Simulation summary

Within PBE, C49 zirconium disilicide is found to have an atomic volume of 16.8 A^3/atom. Measurements on it find a volume of 16.79 Å³/atom (diffraction). aragonite-type lead carbonate was studied in optB88-vdW, where its atomic volume equals 13.6 A^3/atom. As measured, PbCO3 (Pnma) has a volume of 13.54 Å³/atom (diffraction). Ba5(BO3)3F (space group Pnma) was studied in optB88-vdW, where its atomic volume equals 16.1 A^3/atom. In experiments on it, the volume is 16.12 Å³/atom (293 K, diffraction). Within r2SCAN+rVV10, 3R-cuprous chromite is found to have an atomic volume of 10.7 A^3/atom. In experiments on it, the volume is 10.91 Å³/atom (diffraction). cadmium telluromolybdate (space group P-421m) was studied in HSE06+D3 (remark: D3 may have made this false), where its atomic volume equals 13.7 A^3/atom. Measurements on it find a volume of 14.07 Å³/atom (293 K, diffraction). orthorhombic calcium chloride (space group Pnnm) was studied in PBEsol, where its atomic volume equals 27.3 A^3/atom. In the lab, CaCl2 (Pnnm) shows a volume of 28.09 Å³/atom (diffraction). lanthanum vanadate (space group P21/c) was studied in vdW-DF2, where its atomic volume equals 14.9 A^3/atom. In the lab, it shows a volume of 13.90 Å³/atom (293 K, diffraction). Within HSE06+D3, rhombohedral boron carbide is found to have an atomic volume of 7.2 A^3/atom.